Calculated properties

We ran DFT (r2SCAN) on tetragonal lanthanum nickel gold germanide (LaNiAuGe2) in I-4m2 and found that its energy of formation is -0.62 eV per atom. We ran DFT (r2SCAN) on tetragonal hafnium cobalt boride (HfCo2B2) in I4/mmm and found that its states at the Fermi level is 0.32 per eV per atom. We ran DFT (r2SCAN) on orthorhombic Pd-Au-Zn compound Pd5AuZn6 in Cmmm and found that its nearest neighbours (Pd–Zn) is 2.63 Å and its nearest neighbours (Au–Zn) is 2.71 Å. As measured, K2Ge2Se5 (P21/m) has a volume of 32.08 Å³/atom (diffraction). When monoclinic K2Ge2Se5 in P21/m is calculated with r2SCAN+rVV10, the volume is 31.6 Å³ per atom. When SnSiSe3 in P-31m is calculated with r2SCAN+rVV10, the electrons per atom (filled shells, Sn 5s) is 1.7, the band centre from the Fermi level (filled shells, Sn 5s) is -6.46 eV, the electrons per atom (filled shells, Sn 5p) is 1.9, the electrons per atom (filled shells, Si 3p) is 2.4, the electrons per atom (filled shells, Se 4p) is 4.4 and the band centre from the Fermi level (filled shells, Se 4p) is -3.24 eV. When trigonal GeSi in P-3m1 is calculated with DFT (r2SCAN), the electron density of states mass is 1.0 m_e, the effective density of conduction states at 300 K is 2.6e+19 per cm³, the distance to the next conduction band is 0.36 eV, the hole mass is 0.34 m_e, the hole density of states mass is 0.54 m_e and the effective density of valence states at 300 K is 9.9e+18 per cm³. When monoclinic cesium iridium oxide (Cs5IrO6) in C2/m is calculated with DFT (r2SCAN), the nearest neighbours (Ir–O) is 1.91 Å and the nearest neighbours (Cs–O) is 2.83 Å. We ran DFT (r2SCAN) on Hf3Co8Au in P3m1 and found that its volume is 13.4 Å³ per atom. When monoclinic copper indium selenide (CuIn5Se8) in C2 is calculated with r2SCAN+rVV10 shifted to the HSE06 gap, the refractive index at 589 nm (along b) is 3.02, the refractive index at 589 nm (nearly perpendicular to the bc plane) is 3.03 and the refractive index at 589 nm (at 9° from c) is 3.13. When triclinic C16H26Cl2CoN2O2 in P-1 is calculated with r2SCAN+rVV10, the quadrupole coupling size (Co) is 108 MHz, the highest NQR line (Co) is 22.9 MHz, the field gradient Vzz (O) is -15.9 ×10²¹ V/m², the field gradient's asymmetry (O) is 0.78, the quadrupole coupling size (O) is 9.85 MHz and the highest NQR line (O) is 2.70 MHz. When tetragonal V-Pd-Cu compound VPd6Cu in P4/mmm is calculated with DFT (r2SCAN), the quadrupole coupling size (Cu) is 3.39 MHz and the highest NQR line (Cu) is 1.69 MHz. We ran r2SCAN+rVV10 on rhombohedral indium tin telluride (InSn4Te5) in R-3m and found that its unscreened plasma energy of free electrons is 3.18 eV, its least unscreened plasma energy over polarisations is 3.01 eV, its lowest plasmon is 14.60 eV, its plasmonic quality −ε1/ε2 at 633 nm is 0.31, its sunlight absorbed by an opaque piece is 35 % and its daylight through a 10 nm film is 12 %.